Calculated properties

DFT (PBE) run on Mg₂HgO₃ in Immm, no. 71 finished: volume = 11.6 Å3/atom
PET-OMAD-S (machine-learned potential) run on ZrNbN₂ in I4₁/amd, no. 141 finished: volume = 11.1 Å3/atom
DFT (r2SCAN) run on In2PSb in R3m, -0.75% uniaxial strain along [0001] finished: volume = 30.2 Å3/atom
GFN1-xTB (tight binding) run on h-boron nitride in P6₃/mmc, no. 194, (0001) plane strained biaxially by -1% finished: volume = 9.0 Å3/atom; vs measured: unstrained BN (P63/mmc): volume 9.04 Å³/atom (diffraction)
DFT (r2SCAN) run on Ba₂SnPbO₆ in P4/mmm, no. 123 finished: volume = 14.9 Å3/atom
DFT (PBE) run on AuCuSn₈ in C222, no. 21, ε_[010] = -1.6%, uniaxial finished: volume = 25.4 Å3/atom
DFT (PBE) run on CoAg in P-3m1 finished: volume = 14.5 Å3/atom
DFT (PBE) run on ZrSn₃S₈ in R3̄m, no. 166, ε_[0001] = +0.8%, uniaxial finished: volume = 24.6 Å3/atom
DFT (PBEsol) run on rocksalt chromium(III) nitride in Fm3̄m, no. 225 (remark: not the ground state) finished: volume = 8.3 Å3/atom; vs measured: volume 8.92 Å³/atom (diffraction)
DFT (PBE) run on PtPdNi₂Si₄ in Pm, no. 6 finished: volume = 13.8 Å3/atom
DFT (PBE) run on Zr₃Fe₄Sb₂ in P6̄2m, no. 189, ε_[112̄0] = +3%, uniaxial finished: volume = 17.3 Å3/atom
PET-MAD-S 1.6 (machine-learned potential) run on wurtzite AlAs in P63mc finished: volume = 22.9 Å3/atom; vs measured: AlAs (F-43m): volume 22.67 Å³/atom (diffraction)